## C2H4Sb4 [P21/c, No. 14], +1% equibiaxial strain in (010)
r²SCAN+D3(BJ) results
volume per atom: 18 Å³ per atom

## NbF4 [I4/mmm, No. 139], +1% equibiaxial strain in (001)
LDA results
volume per atom: 12 Å³ per atom

## GaAl5As6 [Pmm2, No. 25]
GFN1-xTB (tight binding) results
volume per atom: 22 Å³ per atom

## Ta3Co5 [Cmmm], -2.4% uniaxial strain along [010]
EAM (force field) results
remark: doubtful: it relaxed to a cell whose proportions differ from the given one's by over 8%
volume per atom: 13 Å³ per atom

## Hf3Zr2N5 [C2/m, No. 12]
PET-OMAD-S (machine-learned potential) results
volume per atom: 12 Å³ per atom

## HgTe [P63/mmc, No. 194], at a pressure of 4 GPa
vdW-DF2 results
volume per atom: 36 Å³ per atom
expt.: HgTe (F-43m) at ambient pressure: volume 33.50 Å³/atom (diffraction)

## BaBi2S4 [Cmcm, No. 63]
r2SCAN results
volume per atom: 28 Å³ per atom

## CuY2PSe2 [I-4m2, No. 119]
SevenNet-0 (machine-learned potential) results
volume per atom: 29 Å³ per atom

## gamma-ZrH, +1.6% equibiaxial strain in (001)
PBEsol results
volume per atom: 13 Å³ per atom
expt.: unstrained ZrH (P42/mmc): volume 13.01 Å³/atom (diffraction)

## Zr3NbAl2C2 [P3m1, No. 156], -1% equibiaxial strain in (0001)
PBEsol results
volume per atom: 16 Å³ per atom

## Ni3Cu7 [C2/m, No. 12], +2% equibiaxial strain in (010)
PET-OMat-S (machine-learned potential) results
volume per atom: 12 Å³ per atom

## ScMnRuGe2 [I-4m2, No. 119]
PBEsol results
volume per atom: 16 Å³ per atom

## Ag3Pd3InSb [Imm2], -2.4% biaxial strain in the (010) plane
HSE06 results
volume per atom: 17 Å³ per atom

## tetragonal WO3 [P4/ncc, No. 130], under uniaxial strain of +2.4% in the [100] direction
SevenNet-l3i5 (machine-learned potential) results
volume per atom: 15 Å³ per atom
expt.: unstrained WO3 (P4/ncc): volume 13.74 Å³/atom (diffraction)

## MnCo3Al2Ga2 [P4/mmm, No. 123], P4/mmm configuration, 25% heteroatomic pairs
PBEsol results
volume per atom: 12 Å³ per atom

## CaHF [F-43m, No. 216]
PBEsol results
volume per atom: 13 Å³ per atom

## TiTaSi [I4/mmm, No. 139]
PET-OMAD-S (machine-learned potential) results
volume per atom: 16 Å³ per atom

## Cd2ZnSSe2 [Cmc21], +2.4% uniaxial strain along [100]
PET-OMat-S (machine-learned potential) results
volume per atom: 27 Å³ per atom

## K2SnSeTe [P21/m, No. 11]
PBEsol results
volume per atom: 38 Å³ per atom

## Al3BNP3 [Cm], -2% biaxial strain in the (010) plane
r2SCAN results
volume per atom: 15 Å³ per atom

## CuNi [Pmma]
SevenNet-l3i5 (machine-learned potential) results
volume per atom: 11 Å³ per atom

## C9H7As3 [P-1, No. 2]
r²SCAN+D3(BJ) results
volume per atom: 14 Å³ per atom

## Sc3Ir2Hg3 [P-62m]
MACE-MPA-0 (machine-learned potential) results
volume per atom: 20 Å³ per atom

## Mg2Cd5O7 [Imm2, No. 44]
PBEsol results
volume per atom: 15 Å³ per atom

## RuPd2Si4 [R-3m]
LDA results
volume per atom: 15 Å³ per atom

## TaNbV2O6 [R3, No. 146], collinear AFM, moments changing sign from one (0001) plane to the next
r2SCAN results
volume per atom: 11 Å³ per atom

## Ag2SbGaTe4 [C2, No. 5]
PET-OMat-S (machine-learned potential) results
volume per atom: 35 Å³ per atom

## Cs6OS2 [P-3m1, No. 164], at a pressure of 0.5 GPa
PET-OMAD-S (machine-learned potential) results
volume per atom: 34 Å³ per atom

## MnAuNiAl [Pmmm]
HISS results
remark: not the ground state; doubtful: it relaxed to a cell whose proportions differ from the given one's by over 8%
volume per atom: 15 Å³ per atom

## Pb2ZnHgTe4 [P2/m], at 1.5 GPa
PBEsol results
volume per atom: 28 Å³ per atom

## GaAl4N2As3 [I-4m2, No. 119]
r2SCAN results
volume per atom: 17 Å³ per atom

## BaNiPb2 [Cmcm, No. 63], under uniaxial strain of -0.5% in the [100] direction
PBEsol results
volume per atom: 27 Å³ per atom